Computed values

[LDA] tetragonal Cd3SeTe2 (space group I-4m2, No. 119): Hill-averaged shear modulus GH = 15.44 GPa, E_Hill = 41.96 GPa, elastic modulus C11 = 75.77 GPa, elastic modulus C12 = 30.94 GPa, elastic modulus C13 = 43.41 GPa
[PBE] orthorhombic Mn2HgSn (space group Pmmm, No. 47), +3% biaxial strain parallel to (100): volume per atom = 18.6 Å3/atom
[PBEsol] tetragonal Sr3HfTi2O9 (space group P4/mmm, No. 123), at 7.5 GPa (remark: doubtful): hole conductivity effective mass (directional harmonic mean) = 1.196 m_e
[WC] WP (space group P63/mmc): calculated E_gap = 0.00 eV; vs experiment: WP (Pnma): band gap = 0 eV (a metal, no gap)
[PBEsol] tetragonal ordered Ga0.8Al0.2As (space group I-4, No. 82), -2.4% biaxial strain parallel to (001): effective mass of electrons = 0.05 m_e
[HSEsol] tetragonal PbGeO2 (space group P4/nmm, No. 129): calculated E_gap = 1.92 eV
[LDA] cubic MgNb3 (space group Pm-3n, No. 223), +2% biaxial strain parallel to (001): DOS near EF (about ±0.2 eV) = 1.292 states/eV per atom, strain-induced change in total energy = 3.236 meV per atom, ⟨σ∥⟩ (tension positive) = 2.986 GPa
[LAK] rhombohedral Sn2Si3CGe4 (space group R3m, No. 160), +3% biaxial strain parallel to (0001): DOS near EF (about ±0.2 eV) = 0.061 states/eV per atom, strain-induced change in total energy = 21.32 meV per atom, ⟨σ∥⟩ (tension positive) = 4.768 GPa